Calculated properties

crystal, symmetry, case, functional, mean atomic volume [Å³ per atom], expt.
monoclinic CoNiCu2, No. 13, 2 + 2 superlattice, PBE, 11, -
trigonal Al2B2N2AsP, No. 156, 1 + 1 superlattice, PBE, 12, -
trigonal CdHgSe2, No. 156, 2 + 2 superlattice, LDA, 28, -
Pt, -, -, MS2, 15, volume = 15.08 Å³/atom (diffraction)
NiIr, P4/mmm, 1 + 1 superlattice, PBE, 13, -
GaAlP2, Pmc21, -, PBEsol, 20, -
CuAu-I-type Ga2SbAs, -, 1 + 1 superlattice, MS2, 26, -
orthorhombic SnSiGe, No. 51, 1 + 1 superlattice, RPBE, 27, -